- MoFeO₃F₂ (Cmcm): PBE+U ΔH_f -2.3 eV atom⁻¹
- NiPt₅ (Cmmm): r2SCAN ΔH_f -0.1 eV atom⁻¹
- Mg₂SiSe₄ (P3̄m1): r2SCAN ΔH_f -1.1 eV atom⁻¹
- ReMo₃S₆Te₂ (Cm): LDA (remark: doubtful: it includes the strain energy of another functional's geometry) ΔH_f -0.9 eV atom⁻¹
- MoAg₂Br₆ (R3̄): PET-OMat-S (machine-learned potential) (remark: doubtful: it includes the strain energy of another functional's geometry) ΔH_f -0.6 eV atom⁻¹
- GaRb₆BAs₄ (C2): PBEsol ΔH_f -0.3 eV atom⁻¹
- Al₃GaInO₈ (Cm): WC (remark: doubtful: it includes the strain energy of another functional's geometry) ΔH_f -2.3 eV atom⁻¹
- AlNi (Pmmn): r2SCAN ΔH_f -0.6 eV atom⁻¹; vs measured: AlNi (β′, Pm-3m): formation enthalpy = -118 kJ/mol, or -0.611 eV/atom (298 K)
- PtSnHfSe₆ (P3m1): SCAN+rVV10 (remark: doubtful: it includes the strain energy of another functional's geometry) ΔH_f -0.8 eV atom⁻¹
- CdCaPH (R3̄m): PBEsol ΔH_f -0.6 eV atom⁻¹
- OsIn3 (P42/mnm): PBEsol ΔH_f 0.0 eV atom⁻¹
- OsCrKO₆ (P312): r2SCAN ΔH_f -1.5 eV atom⁻¹
- Sn5Pb4Si (Cm): r2SCAN ΔH_f 0.2 eV atom⁻¹
- Ga₂MgSe₂S₂ (C2): LDA ΔH_f -0.9 eV atom⁻¹
- V₂HfN (Cmmm): RPA@r²SCAN ΔH_f -0.8 eV atom⁻¹
- Tl₂GeClBr₅ (I4mm): PBEsol ΔH_f -0.8 eV atom⁻¹
- PtPdLu₄N₄ (Cmmm): r2SCAN ΔH_f -1.7 eV atom⁻¹
- InAg₂NaCl₆ (R3): PBEsol ΔH_f -1.0 eV atom⁻¹
- BiInS₂ (C2/c): PBEsol ΔH_f -0.4 eV atom⁻¹
- FeCr₄ (I4/m): MACE-MPA-0 (machine-learned potential) ΔH_f 0.1 eV atom⁻¹
- RuScSrBaO₆ (F4̄3m): r2SCAN (remark: not the ground state) ΔH_f -2.8 eV atom⁻¹
- In₆GaAlN₆P₂ (Cm): r2SCAN ΔH_f -0.2 eV atom⁻¹
- Zr₂TiSe₃Te₂S (Cm): SevenNet-0 (machine-learned potential) (remark: doubtful: it includes the strain energy of another functional's geometry) ΔH_f -1.1 eV atom⁻¹
- GaNb₄C₂P (P6̄m2): optPBE-vdW ΔH_f -0.7 eV atom⁻¹
- Al₄Ga₂AsSb₅ (Pmm2): SCAN (remark: doubtful: it includes the strain energy of another functional's geometry) ΔH_f -0.2 eV atom⁻¹
- Al₄Mn (I4/m): HSE06 (remark: doubtful) ΔH_f 0.0 eV atom⁻¹; vs measured: Al4Mn (P63/mmc): formation enthalpy = -108.4 kJ/mol
- In₃Al₃As₄Bi₂ (Cm): rSCAN (remark: doubtful: it includes the strain energy of another functional's geometry) ΔH_f -0.3 eV atom⁻¹
- Ge₅SSe₃Te (I4mm): r2SCAN ΔH_f -0.1 eV atom⁻¹
- RuCa₂LiO₆ (I4/m): r2SCAN ΔH_f -2.0 eV atom⁻¹
- V₄C₃O (R3̄m): r2SCAN ΔH_f -1.0 eV atom⁻¹
- Ga₃Hg₄MgCa₂ (P4̄m2): r²SCAN+SOC ΔH_f -0.4 eV atom⁻¹
- InGeTe3 (R-3): PET-MAD-S 1.6+D3(BJ) (machine-learned potential) ΔH_f -0.3 eV atom⁻¹